When MgY2Ag (Fm-3m) is calculated with PET-OMat-S (machine-learned potential), the cell volume per atom is 25.7 Å3/atom.
When GaAlO3 (R-3) is calculated with PET-OMAD-S (machine-learned potential), the cell volume per atom is 9.1 Å3/atom.
When ordered Si0.5Ge0.5 (No. 4) ([100] axis strained uniaxially by -1%) is calculated with PET-MAD-S 1.6 (machine-learned potential), the cell volume per atom is 19.3 Å3/atom.
We ran DFT-HSE06 on AgAuCl6 (No. 148) and found that its cell volume per atom is 25.4 Å3/atom.
When N4Ta3W (No. 187) is calculated with PET-MAD-S 1.6 (machine-learned potential), the cell volume per atom is 10.6 Å3/atom.
When SrBi2In2O7 (R32) is calculated with MACE-MPA-0 (machine-learned potential), the cell volume per atom is 20.7 Å3/atom.
We ran DFT-PBEsol on pyrite-type SiO2 (Pa-3) and found that its cell volume per atom is 7.4 Å3/atom. In the lab, SiO2 (P3221) shows a volume of 12.58 Å³/atom (298 K, diffraction).
We ran DFT-HSE06 on CdHg3Mg2Sc6 (No. 65) and found that its cell volume per atom is 22.0 Å3/atom.
When BaCa2Mg (P4/mmm) is calculated with MACE-MPA-0 (machine-learned potential), the cell volume per atom is 41.3 Å3/atom.
We ran PET-OMat-S (machine-learned potential) on CHfNTi (No. 10) and found that its cell volume per atom is 11.0 Å3/atom.
We ran r²SCAN+D3(BJ)-ATM on rhombohedral BiAlO3 (R3c) (+2.4% biaxial strain in the (11-20) plane) and found that its cell volume per atom is 11.4 Å3/atom.
When WRu3Al2 (P4/mmm) is calculated with optB88-vdW, the cell volume per atom is 14.0 Å3/atom.